Compound & Symmetry & System & Functional & Remark & Result & measured \\
\hline
Zr2CN & P6_3/mmc & - & BEEF-vdW & - & DOS near EF (about ±0.2 eV) 0.374 states/eV per atom & - \\
TaAl3 & P4/mmm & - & r²SCAN & without LO-TO splitting & highest Γ-point phonon frequency 304 cm-1 & - \\
PbTi2O5 & Pmmn & - & r²SCAN & - & longest Ti bond length in the first coordination shell 2.021 Å & - \\
hexagonal-diamond Ge & P63/mmc & -1.2% biaxial strain in the (11-20) plane & AM05 & - & energy difference ΔE with respect to the unstrained lattice 3.194 meV/atom; ⟨σ∥⟩ (tension positive) -1.852 GPa & - \\
Sc2PdCu & P4/mmm & - & r²SCAN & doubtful & intrinsic resistivity at 300 K 17.2 uOhm cm & - \\
ZrRhPtPd & Pmmm & - & GGA-PBEsol & without LO-TO splitting & highest Γ-point phonon frequency 209 cm-1 & - \\
W3MoS3Se5 & P3m1 & at 3 GPa & HSE06+D3(BJ) & - & calculated Eg 0.70 eV & - \\
ZrGeO4 & Cmmm & +3% (001) biaxial strain & GAM & - & calculated min. direct gap 1.350 eV & - \\
Y2SiBr2 & R-3m & - & LDA & without LO-TO splitting & highest Γ-point phonon frequency 348 cm-1 & - \\
VS2 & P6_3mc & - & rVV10 & not the ground state; doubtful & ρ_calc 3.592 g/cm³; mean nearest-neighbor separation 2.370 Å; unit-cell edge length a 3.220 Å; unit-cell parameter c 11.85 Å; ⟨d⟩ from the V site to its 6 NNs 2.370 Å & - \\
Cd2Zn3O5 & Cm & +1.2% axial strain in the [100] direction & GGA-PBEsol & without LO-TO splitting & highest Γ-point phonon frequency 527 cm-1 & - \\
PF3 & Ama2 & at 0.5 GPa & HSE06+D3(BJ) & - & cell volume per atom 17.1 Å³/atom & - \\
ScGe2 & Cmcm & - & LDA & - & DOS near EF (about ±0.2 eV) 0.375 states/eV per atom & - \\
AuAsO2 & P2_1/m & +0.8% (001) biaxial strain & r²SCAN & - & energy difference ΔE with respect to the unstrained lattice 0.310 meV/atom; ⟨σ∥⟩ (tension positive) 0.402 GPa & - \\
Ga2SiS & I-42d & - & TM & - & cell volume per atom 21.3 Å³/atom & - \\
Os4Al3Si & P4/mmm & - & HISS & - & wavenumber of the lowest-lying optical phonon at the Brillouin zone centre (negative if imaginary) 72.93 cm-1 & - \\
FeB2 & P6/mmm & - & PBEsol+DMFT & - & largest lasting magnetic moment of any d shell in the paramagnetic regime 0.413 μB; maximum instantaneous local moment of a d shell 1.696 μB; m*/m_band 1.498 & - \\
KMg4Sb3 & R-3m & - & evGW0@r²SCAN & - & calculated Eg 1.50 eV & - \\
Bi2OSe2 & Cmc2_1 & in the Bi2OS2 lattice & r²SCAN & - & mean nearest-neighbor separation 2.476 Å; average distance from the Se site to the atoms in its nearest-neighbour shell 3.068 Å & - \\
Y2Ga2AlBAs6 & C2 & - & GGA-PBEsol & doubtful & average high-frequency dielectric constant 13.43; direction-averaged n(0) 3.665 & - \\
CdHgZnTe3 & Imm2 & - & PET-OMAD-S (machine-learned potential) & - & cell volume per atom 32.2 Å³/atom & - \\
ScSn2TaO6 & Amm2 & - & SCAN & doubtful: it includes the strain energy of another functional's geometry & heat of formation -2.56 eV/atom & - \\
Ga3AlN4 & P-43m & +1.6% (001) biaxial strain & MS-B86bl & - & energy difference ΔE with respect to the unstrained lattice 3.521 meV/atom; ⟨σ∥⟩ (tension positive) 3.449 GPa & - \\
TaRu & Pnma & - & r²SCAN+SOC & - & cell volume per atom 15.9 Å³/atom & TaRu (P4/mmm): volume = 15.79 Å³/atom (diffraction) \\
BaSr4 & R-3m & - & r²SCAN+SOC & - & cell volume per atom 57.4 Å³/atom & - \\
KNaLiSb & R3m & - & PET-OMat-S (machine-learned potential) & - & bulk modulus B 13 GPa & - \\
InGa3PSb3 & P3m1 & -3% uniaxial strain along [1-100] & HSE & doubtful & calculated Eg 0.26 eV & - \\
BaIrSiO6 & P312 & - & vdW-DF-C09 & - & magnetization M 0.14 μB/atom & - \\
Ta3RhPt2 & P4/mmm & - & GGA-PBEsol & - & ρλ figure of merit for c-axis transport 11.47 10⁻¹⁶ Ω m²; Poisson's ratio (Hill) 0.309; longitudinal acoustic velocity (polycrystalline average) 4.820 km/s; polycrystalline transverse sound velocity 2.532 km/s; Debye temperature from elastic constants 336.6 K & - \\
InAl3Sb2P2 & P3m1 & - & GGA-PBEsol & - & elastic modulus C44 24.49 GPa; Poisson's ratio (Hill) 0.287; estimated Vickers hardness (empirical correlation) 4.637 GPa; longitudinal acoustic velocity (polycrystalline average) 5.053 km/s; polycrystalline transverse sound velocity 2.761 km/s; Debye temperature from elastic constants 310.1 K & - \\
V2CoSi2 & Immm & - & PET-OMat-S (machine-learned potential) & - & cell volume per atom 12.6 Å³/atom & - \\
Zr2S3Te & P3m1 & +0.5% (0001) biaxial strain & LAK & - & DOS near EF (about ±0.2 eV) 0.196 states/eV per atom & - \\